Calculated properties

Crystal & Symmetry & System & lab value & Method & Remark & Result \\
\hline
titanium tantalum silicide (TiTaSi$_{4}$) & F222 & (110) surface plane, 8.3 Å film & - & rSCAN & doubtful: it includes the strain energy of another functional's geometry & surface energy per unit area 2.5 J/m2 \\
Cr-Fe compound CrFe$_{2}$ & P$\bar{3}$m1 & - & - & r²SCAN & doubtful & net spin moment 1.3 Bohr magnetons per atom \\
Mg-Al compound MgAl$_{2}$ & Fd$\bar{3}$m & neutral magnesium vacancy, 48-atom cell & - & PBEsol & - & average outward displacement of the defect's nearest neighbors -0.018 angstrom; maximum host-atom displacement 0.073 angstrom \\
Ge2TeSe & Pmc21 & sheet, 4 layers & - & LDA & doubtful: the gap is so narrow that the bands may be inverted & direction-averaged hole mass m$_{h}$ (harmonic mean) 0.274 m_e \\
SnSiO$_{4}$ & Cmmm & nitrogen dopant on an oxygen site (3-fold site), 1 in 16 & - & PBE & doubtful & highest spin moment of any atom 0.510 μB \\
HfTi$_{2}$N$_{2}$O & I4mm & - & - & PBE & - & near-Fermi-level density of states (DOS, window half-width ≈ 0.2 eV) 0.464 states/eV per atom \\
palladium sulfide (PdS$_{2}$) & Pbca & (100) surface plane, 8.3 Å film & - & WC & - & near-Fermi-level density of states (DOS, window half-width ≈ 0.2 eV) 0.330 states/eV per atom \\
indium nitride (InN) & - & (10$\bar{1}$0) surface plane, 6.1 Å film & InN (P63mc): electron affinity 5.8 eV & r2SCAN+D3(BJ)-ATM & - & electron affinity (EA) 4.5 eV \\
PtSn4-type IrSn$_{4}$ & - & - & IrSn4 (I41/acd): volume 22.66 Å³/atom (diffraction) & PET-OMat-S (machine-learned potential) & - & volume 24 Å³ per atom \\
zirconium titanium oxide (ZrTiO$_{4}$) & P2/c & - & ZrTiO4 (alloy, Pbcn): band gap 3.65 eV (diffuse reflectance at room temperature) & PBE+U & - & theoretical bandgap energy 2.9 eV \\
Janus PtSSe & P3m1 & - & - & PBE+D3(BJ) & - & length of lattice vector a 3.677 angstrom; unit cell dimension c 4.702 angstrom \\
MgMnZn2Cl8 & - & sheet & - & LDA & - & ionization potential 6.2 eV \\
Ti2NbC3 & Immm & - & - & SevenNet-0 (machine-learned potential) & - & volume 11 Å³ per atom \\
frankdicksonite (BaF$_{2}$) & - & (111) surface plane, 10.9 Å film & - & PBE & - & ionization potential 7.3 eV \\
pyrite-type PtSb$_{2}$ & - & neutral platinum-on-antimony antisite defect, 24-atom cell, Sb-rich & - & PBE & doubtful: it includes the strain energy of another functional's geometry & defect formation energy 2.8 eV \\
tin oxide (SnO$_{2}$) & I$\bar{4}$ & - & SnO2 (P42/mnm): volume 11.97 Å³/atom (diffraction) & PBE & - & volume 24 Å³ per atom \\
InAlSeTe & Pm & - & - & r2SCAN+D4 & - & volume 30 Å³ per atom \\
SiGe(100) surface & Pmna & 4.0 Å film, hydrogen-capped & - & HSE06@PBE & - & ionization potential 5.4 eV \\
iridium molybdenum oxide (IrMoO$_{5}$) & Amm2 & - & - & PET-OMAD-S (machine-learned potential) & - & Hill shear modulus 81.40 GPa; E$_{Hill}$ 214.9 GPa; ν (Hill average) 0.320; polycrystalline longitudinal elastic wave velocity v$_{l}$ 6.750 km/s; S-wave velocity of the polycrystalline material 3.472 km/s; θ$_{D}$ from the mean sound velocity 493.2 K \\
IrTe2 & P-3m1 & (10-10) surface, 3.4 Å film & - & PBE & - & average nearest-neighbor distance 2.585 angstrom; distance between the top and bottom atomic planes of the slab 1.446 angstrom; shortest interatomic distance 2.585 angstrom \\
iron carbide (Fe$_{3}$C) & R$\bar{3}$c & - & Fe3C (Pnma): volume 9.66 Å³/atom (60 K, diffraction) & PBEsol & - & volume 10 Å³ per atom \\
VInB$_{2}$O$_{6}$ & R$\bar{3}$ & - & - & PBE+U & - & highest spin moment of any atom 1.861 μB \\
Mn-Fe compound MnFe & - & (101)-oriented slab, about 8 Å thick ({111} on the underlying cubic axes), with Co for the outermost Mn & - & PBEsol & doubtful & spin polarization near E$_{F}$ 2.78 %; highest spin moment of any atom 1.732 μB \\
hafnium zirconium sulfide (HfZrS$_{4}$) & P2/m & isolated sheet, 3 layers & - & optB88-vdW & - & theoretical smallest valence-to-conduction band gap at the same k-point 1.105 eV \\